InAlBP3 (Cm) (-1.2% uniaxial strain along [010]) was studied in DFT-HSE06, where its theoretical minimum vertical band gap equals 1.360 eV.
In experiments on ZnGa2GeN4 (alloy, P63mc), the band gap is 3.02 eV. Within DFT-HSE06, ZnGa2GeN4 (I-42m) is found to have a theoretical minimum vertical band gap of 2.990 eV.
As measured, BeO (P63mc) has a band gap of 10.5 eV (300 K, average over anisotropy). Within PBE0, wurtzite beryllia is found to have a theoretical minimum vertical band gap of 10.28 eV.
BaIn2TeSe3 (C2) was studied in HISS+SOC, where its theoretical minimum vertical band gap equals 2.870 eV.
Within DFT (LDA), ScBiSbInO6 (R3) (at 2 GPa) is found to have a theoretical minimum vertical band gap of 3.019 eV.
Within DFT-HSE06, Si3Ge7 (R3m) (+2% biaxial strain in the (0001) plane, other dimensions held) is found to have a theoretical minimum vertical band gap of 0.769 eV, an E_strain of 10.96 meV per atom and an avg. in-plane stress (+ = tension) of 3.805 GPa.
In the lab, Zn0.75Mg0.25S (alloy, P63mc) shows a band gap of 3.95 eV (film, 300 K, optical transmission). Within WC, MgZn3S4 (P-43m) (on the lattice of Zn3CdS4) is found to have a theoretical minimum vertical band gap of 2.090 eV.
Within r2SCAN0+SOC, RbPtO6Cl (P312) (+1% uniaxial strain along [0001]) is found to have a theoretical minimum vertical band gap of 4.384 eV.
BeCd2S3 (I-4m2) was studied in DFT-HSE06, where its theoretical minimum vertical band gap equals 2.716 eV.
Within DFT-HSE06, MgPbCdO2ICl (Cm) is found to have a theoretical minimum vertical band gap of 3.826 eV.
Within PBEsol+D3, K2CdGeSe4 (I-42m) is found to have a theoretical minimum vertical band gap of 1.806 eV.
Within DFT-HSE06, PbLaAgSeTe2 (Cmcm) is found to have a theoretical minimum vertical band gap of 1.766 eV.
Within DFT-HSE06, CsZnAs (C2/m) (at 4 GPa) is found to have a theoretical minimum vertical band gap of 1.816 eV.
Ti4Ni4In2BiSb (I-4) was studied in DFT-r2SCAN, where its theoretical minimum vertical band gap equals 0.500 eV.
Ca2CdZnSe2S2 (C2) was studied in DSH, where its theoretical minimum vertical band gap equals 3.615 eV.
Within DFT-HSE06, MgZnHg4Se4Te2 (Cm) is found to have a theoretical minimum vertical band gap of 0.712 eV.